Simulation summary

[DFT-PBEsol] AlInZn₃O₆ [R3m], neutral V_O center (site 6 of 6), 33-atom cell, from the pure elements: defect formation enthalpy ΔH_f = 4.15 eV
[DFT-PBEsol] Cd₅S₃Se₂ [I4̄m2], Ag_Cd center (next to 2 S and 2 Se), 20% Ag: computed widest band gap in the vicinity of the Fermi level = 0.391 eV, computed electronic gap between occupied and empty levels = 0.000 eV
[DFT-PBE] Mo₂WTaP₄ [Cm], neutral Pᵢ center, 24-atom cell: electronic density of states near the Fermi level (within about 0.4 eV) = 0.466 states/eV per atom
[DFT-r2SCAN] Ta₃Hf₂C₅ [C2/m], neutral V_Ta center (site 2 of 2), 30-atom cell, from the pure elements: defect formation enthalpy ΔH_f = 4.42 eV
[DFT-PBEsol] Pb₂SnGe₃ [I4̄m2], neutral Ge_Sn center, 30-atom cell, from the pure elements: defect formation enthalpy ΔH_f = 0.17 eV
[DFT-r2SCAN] scheelite-type ZrGeO₄, (001) face, 10.5 Å film: CBM depth below vacuum = 3.39 eV
[DFT-PBEsol] SnHgTi₂ [Pmmm], (110) face, 7.3 Å film: work function φ = 4.28 eV
[PW91] Al₂YLaO₆ [R32], neutral V_Al center, 40-atom cell: total spin magnetic moment of the cell = 2.994 μB, max. atomic spin moment m_s = 0.415 μB
[optB88-vdW] CrB-type CaSi [Cmcm] (remark: doubtful): avg. Fermi velocity v_F = 3.495 10⁵ m/s
[DFT-r2SCAN] NbS [P-6m2]: electronic density of states near the Fermi level (within about 0.2 eV) = 0.599 states/eV per atom, avg. Fermi velocity v_F = 5.780 10⁵ m/s
[DFT-PBEsol] In3P2As [I-4m2], (100) surface, 6.3 Å film: ionisation energy = 5.07 eV
[DFT-r2SCAN] HgMgSeTe [R3m], (112̄0) face, 4.4 Å film: average distance from each atom to its closest neighbor = 2.595 Å, vertical distance between the film's topmost and bottommost nuclei = 3.095 Å, minimum interatomic distance = 2.491 Å
[DFT-PBE] InN: lattice parameter a = 3.580 Å, c lattice constant = 5.788 Å, mass per unit volume = 6.658 g/cm3, average distance from each atom to its closest neighbor = 2.183 Å, minimum interatomic distance = 2.183 Å; vs lab value: a = 3.545, c = 5.703 Å (wurtzite, 298 K), density 6810 kg/m³ (wurtzite, 300 K)
[DFT-PBEsol] Rb₂SbCl₆, (111) thin film, about 12 Å thick, with Na for the outermost Rb: work function φ = 5.88 eV
[DFT-PBEsol] Sn₃TiS₇Se [Cm], neutral Sᵢ center, 24-atom cell, from the pure elements: defect formation enthalpy ΔH_f = 0.37 eV
[DFT-PBE] TeSe [C2]: lattice parameter a = 13.48 Å, length of lattice vector b = 4.437 Å, c lattice constant = 7.862 Å
[DFT-r2SCAN] Ta₃Si₅Ge [C2] (remark: doubtful: it includes the strain energy of another functional's geometry): enthalpy of formation = -0.39 eV per atom
[HSEsol] ScNaCl₄ [Pbcn]: computed widest band gap in the vicinity of the Fermi level = 5.342 eV, computed electronic gap between occupied and empty levels = 5.342 eV
[DFT-PBEsol] half-Heusler SnNiZr, (110) face, 10.7 Å film: average distance from each atom to its closest neighbor = 2.560 Å, vertical distance between the film's topmost and bottommost nuclei = 8.743 Å, minimum interatomic distance = 2.514 Å
[DFT-PBEsol] Pb₂SSe [P4/nmm], (100) face, 8.6 Å film: average distance from each atom to its closest neighbor = 2.786 Å, vertical distance between the film's topmost and bottommost nuclei = 6.454 Å, minimum interatomic distance = 2.731 Å
[DFT-PBEsol] NiSi, (001) film, about 11 Å thick, with Pd for the outermost Ni: average distance from each atom to its closest neighbor = 2.277 Å, distance between the outermost atomic planes = 10.05 Å, first-neighbor distance from a substitutional site to the film's host atoms = 2.404 Å
[DFT-PBE] CrTe [Fm-3m]: total magnetic moment per atom = 2.00 μ_B/atom; vs lab value: CrTe (phase not stated): saturation moment per atom 1.15 μB (ferromagnetic state)
[DFT-PBEsol] corundum-type In2O3 [R-3c]: electron effective mass = 0.13 mₑ; vs lab value: In2O3 (cubic, Ia-3): electron mass 0.3 m_e
[DFT-HSE06] ZnMgO₂ [R3m], under +3% of biaxial strain in the (0001) plane ({111} on the underlying cubic axes): computed widest band gap in the vicinity of the Fermi level = 3.155 eV, computed electronic gap between occupied and empty levels = 3.155 eV; vs lab value: ZnMgO2 (alloy, P63mc): band gap 4.5 eV (film)